HfZr₅N₆ [P6̄m2, #187], -1% equibiaxial strain in (101̄0); r2SCAN meta-GGA; lattice constant c 16.28 Å; density 8.427 g/cm³; mean distance to the nearest neighbour 2.267 Å; shortest distance from Zr to its first shell of neighbours 2.272 Å; longest distance from Zr to its first shell of neighbours 2.302 Å; strain normal to the (10-10) plane 0.526 %
Y₃Ti₃Al₂C₂ [P4mm, #99], +3% equibiaxial strain in (100); DFT (PBE); lattice constant c 9.398 Å; density 4.144 g/cm³; mean distance to the nearest neighbour 2.377 Å; shortest distance from Y to its first shell of neighbours 2.255 Å; longest distance from Y to its first shell of neighbours 2.343 Å; strain normal to the (100) plane -1.730 %
CuAlGeSe₄ [I4̄, #82], -1% equibiaxial strain in (100); DFT (PBEsol); lattice constant c 10.54 Å; density 5.054 g/cm³; mean distance to the nearest neighbour 2.399 Å; shortest distance from Ge to its first shell of neighbours 2.395 Å; longest distance from Ge to its first shell of neighbours 2.398 Å; strain normal to the (100) plane 0.984 %; vs experimental value: unstrained CuAlGeSe4 (I-4): a = 5.565, c = 10.682 Å (295 K, powder X-ray diffraction); unstrained CuAlGeSe4 (tetragonal): density 4.76 g/cm³ (calculated from lattice parameters, X-ray)
Sr2LaRuO6 [R-3], +1.5% biaxial strain in the (11-20) plane; DFT (PBE); lattice constant c 14.42 Å; density 5.532 g/cm³; mean distance to the nearest neighbour 2.133 Å; shortest distance from O to its first shell of neighbours 1.979 Å; longest distance from O to its first shell of neighbours 1.996 Å; strain normal to the (11-20) plane -1.306 %
Fe₆PtPd₅ [P4/mmm, #123], [100] axis strained uniaxially by -1.6%; DFT (PBE); lattice constant c 22.82 Å; density 10.70 g/cm³; mean distance to the nearest neighbour 2.665 Å; shortest distance from Pt to its first shell of neighbours 2.665 Å; longest distance from Pt to its first shell of neighbours 2.709 Å; mean transverse strain 0.395 %
CuSnO2 [P4mm], -2% uniaxial strain along [100]; PBE+D3(BJ); lattice constant c 4.084 Å; density 5.920 g/cm³; mean distance to the nearest neighbour 2.020 Å; shortest distance from O to its first shell of neighbours 1.929 Å; longest distance from O to its first shell of neighbours 1.974 Å; mean transverse strain 0.920 %
SrPbSnTiO6 [I-4], -1.5% biaxial strain in the (100) plane; DFT-LDA; lattice constant c 7.852 Å; density 7.702 g/cm³; mean distance to the nearest neighbour 2.058 Å; shortest distance from O to its first shell of neighbours 1.913 Å; longest distance from O to its first shell of neighbours 2.029 Å; strain normal to the (100) plane 1.331 %
Sn₂Ta₂TiSe₁₀ [P3m1, #156]; rev-vdW-DF2 (remark: doubtful); lattice constant c 30.73 Å
PbTiN₂ [P4/nmm, #129], -1.2% equibiaxial strain in (100); r2SCAN meta-GGA; lattice constant c 7.535 Å; density 8.247 g/cm³; mean distance to the nearest neighbour 2.040 Å; shortest distance from Pb to its first shell of neighbours 2.385 Å; longest distance from Pb to its first shell of neighbours 2.385 Å; strain normal to the (100) plane 1.241 %
AlB₂N₃ [P6̄m2, #187]; PBE+D3(BJ) (remark: doubtful); lattice constant c 20.08 Å
Cd2AlNbS6 [R3], +1.5% biaxial strain in the (11-20) plane; DFT (PBE); lattice constant c 18.64 Å; density 4.045 g/cm³; mean distance to the nearest neighbour 2.415 Å; shortest distance from Al to its first shell of neighbours 2.390 Å; longest distance from Al to its first shell of neighbours 2.507 Å; strain normal to the (11-20) plane -1.067 %
CaCdF₄ [P4/mmm, #123], +1.6% equibiaxial strain in (100); DFT (PBE); lattice constant c 5.582 Å; density 4.502 g/cm³; mean distance to the nearest neighbour 2.371 Å; shortest distance from F to its first shell of neighbours 2.371 Å; longest distance from F to its first shell of neighbours 2.414 Å; strain normal to the (100) plane -1.597 %
δ-TiCu [P4/mmm, #123], [100] axis strained uniaxially by +1.2%; DFT (PBEsol); lattice constant c 3.802 Å; density 6.772 g/cm³; mean distance to the nearest neighbour 2.642 Å; shortest distance from Ti to its first shell of neighbours 2.642 Å; longest distance from Ti to its first shell of neighbours 2.720 Å; mean transverse strain -0.658 %; vs experimental value: unstrained TiCu (amorphous): density 6.25 g/cm³; unstrained TiCu (P4/mmm): a = 3.14, c = 2.856 Å (diffraction)
Na₂Zn₂O₃ [P4₃2₁2, #96], +1% equibiaxial strain in (100); r2SCAN meta-GGA; lattice constant c 9.453 Å; density 4.159 g/cm³; mean distance to the nearest neighbour 2.045 Å; shortest distance from Na to its first shell of neighbours 2.305 Å; longest distance from Na to its first shell of neighbours 2.492 Å; strain normal to the (100) plane -0.972 %